Computed values

At the DFT (PBE) level, ScAlBr2Cl4 [P-1] shows a calculated band gap of 2.07 eV.

At the DFT (PBEsol) level, GaAl5As6 [Pmm2] shows a unit-cell edge length a of 4.016 Å, a b of 12.06 Å and a lattice parameter c of 5.672 Å.

According to DFT (PBEsol), NiFeSb [R3m] has a largest single-site spin moment (m_max) of 2.917 μB.

According to HSE06@PBE, HfGeSi4N8 [I-4] has a calculated widest gap in the density of states around EF of 3.860 eV and a calculated HOMO-LUMO energy gap ΔEHL of 3.860 eV.

According to DFT (PBEsol), a (101)-oriented surface of bct indium (8.1 Å thick film) has a work function φ of 3.95 eV. In experiments on In (I4/mmm), the work function is 4.12 eV.

At the AM05 level, the Sc_Nb defect in ordered NbW0.5Mo0.5 [P2/m] (dopant: Sc, 25%) shows a mean density of states in a window of roughly ±0.4 eV centred on EF of 0.951 states/eV per atom.

According to DFT (PBEsol), InAlO3 [R3c] has a hole effective mass mh* harmonically averaged over directions of 2.686 m_e, a VRH shear modulus G of 101.8 GPa, a modulus of elasticity (Hill average) of 257.1 GPa, a C11 of 375.9 GPa, a C12 of 155.3 GPa and a C13 of 92.36 GPa.

At the DFT (r2SCAN) level, Ag substituting for Au (site 1 of 2) in AuSn2In2 [C2] (1 in 6) shows a unit-cell edge length a of 6.525 Å, a b of 12.01 Å, a lattice parameter c of 6.427 Å, a ⟨dNN⟩ (dopant site, 8-fold coordination) of 2.899 Å and an atomic volume change ΔΩ/Ω0 of 0.252 %.

According to SCAN, Sn3SiGe3C [P3m1] has a mean density of states in a window of roughly ±0.4 eV centred on EF of 0.253 states/eV per atom.

According to PBE+D3(BJ), a (10-10)-oriented surface of greenockite (cadmium sulfide) (10.9 Å thick film) has an electron affinity χ of 4.50 eV. In experiments on CdS (P63mc), the electron affinity is 4.8 eV (single crystal, photoemission).

At the DFT (r2SCAN) level, ZrTi2N3 [Immm] shows a ΔHf of -1.89 eV atom⁻¹.

According to PET-OMat-S (machine-learned potential), In2Ga2AlP5 [Cm] has a cell volume per atom of 22.9 Å3/atom.

At the DFT (r2SCAN) level, the F_O defect in magnesium chromite [I41/amd] (1 in every 16 substituted) shows a unit-cell edge length a of 5.957 Å, a lattice parameter c of 8.287 Å, a ⟨dNN⟩ (dopant site, 4-fold coordination) of 2.151 Å and an atomic volume change ΔΩ/Ω0 of 1.670 %.

According to DFT (PBEsol), the neutral V_Ti defect in Ti4Co7Ge6 [Im-3m] (vs. pure elements, 34 atoms/cell) has a formation enthalpy of 2.86 eV.

At the PET-OMat-S (machine-learned potential) level, ZrFePdSi2 [I-4m2] shows a lowest q = 0 optical phonon frequency ν_opt (minus sign if imaginary) of 124.8 cm⁻¹.

At the DFT (LDA) level, the Mg_Zn defect in MnZnS2 [Cm] (1 in every 8 substituted) shows a net spin magnetisation per cell of 0.000 μB and a largest single-site spin moment (m_max) of 4.265 μB.